KZrCl3 in P63/mmc; SCAN (remark: doubtful: it includes the strain energy of another functional's geometry); ΔH_f: -1.89 eV atom⁻¹
ZnBa2SeO6 in R-3m; mBJ; effective mass of electrons: 0.49 m_e
MgYAu2 in P4/mmm; HSE06; speed of sound (longitudinal, polycrystalline): 3.431 km/s; S-wave velocity of the polycrystalline material: 1.738 km/s; elastic-constant Debye temperature T_D: 211.6 K
Al4GeO4 in Cmc21; r2SCAN0; computed band gap E_g: 4.52 eV
HgMg7S6Se2 in P3m1; PBEsol; G_Hill: 16.76 GPa; polycrystalline Young's modulus (Hill): 45.68 GPa; stiffness matrix element C11: 79.83 GPa; stiffness matrix element C12: 48.25 GPa; stiffness matrix element C13: 38.39 GPa
AlInCu2O4 in P2/m, P = 4.5 GPa; PBEsol; cell volume per atom: 11.4 Å3/atom
As4PbS8 in F-43m, P = 4.5 GPa; PBEsol; average DOS within approximately ±0.4 eV of the Fermi level: 0.312 states/eV per atom
Al5InP6 in C222; r2SCAN; ΔH_f: -0.68 eV atom⁻¹
wolframite InTaO4 in P2/c, +1% biaxial strain in the (010) plane; PBEsol; cell volume per atom: 12.2 Å3/atom; vs experimental value: unstrained InTaO4 (P2/c): volume = 11.98 Å³/atom (diffraction)
Ga2CdAsPO7 in R3; PBEsol; computed band gap E_g: 2.59 eV
C8H5ClN4 in P-1, P = 4.5 GPa; HSE06+D3(BJ) (remark: doubtful: the cell isn't fully relaxed); effective mass of electrons: 1.14 m_e
HfZrSr2O6 in C2/m; r2SCAN; elastic-constant Debye temperature T_D: 504.8 K
In4AgAuNi2 in P2/m; PBEsol; elastic-constant Debye temperature T_D: 201.7 K
Cs4Ca2Cl4IBr3 in Amm2, +0.5% uniaxial strain along [010]; MGGAC; computed band gap E_g: 5.92 eV
Sc8Si in I4/mmm, at the lattice parameters of Hf8Si; mBEEF; average DOS within approximately ±0.2 eV of the Fermi level: 1.556 states/eV per atom
AuTaS3 in Cmcm, at 8 GPa; PBEsol; average DOS within approximately ±0.2 eV of the Fermi level: 0.060 states/eV per atom
Sr2CaIrS6 in P21/c; MACE-MPA-0 (machine-learned potential); ΔH_f: -1.21 eV atom⁻¹
C18H19Br2FeN6O3S2 in Cc; rVV10 (remark: doubtful: the run may have ended in a false, metastable or unconverged electronic or spin state); total magnetic moment per atom: 0.10 μB/atom
MgZn2O3 in I-4m2, +1% biaxial strain in the (110) plane; PBEsol; total (electronic + ionic) dielectric constant: 8.4
Hf4CoCu3 in Pmm2; PET-OMat-S (machine-learned potential); cell volume per atom: 16.8 Å3/atom
CuAgWNb in Pmm2; PET-OMat-S (machine-learned potential); lowest optical phonon frequency at Γ (imaginary shown as negative): -74.36 cm⁻¹
C8H28F10N4O2Ti2 in P21/c, P = 2.5 GPa; PBEsol+SOC (remark: not the ground state; doubtful); highest spin magnetic moment among all atomic sites: 0.000 μ_B
Al2GaIn3Sb5P in Cm, at the lattice parameters of In3GaAl2As5P; HSE06; onset of the high-absorption region (α ≥ 10/μm): 2.771 eV; 589 nm reflectivity: 33.45 %; RI at 589 nm: 3.741; imaginary refractive index (589 nm): 0.080; RI at 193 nm: 1.307; imaginary refractive index (193 nm): 2.927
ScYOS2 in P4/nmm; MACE-MPA-0 (machine-learned potential) (remark: without LO-TO splitting); highest phonon wavenumber at q = 0 (without LO–TO splitting): 551 cm⁻¹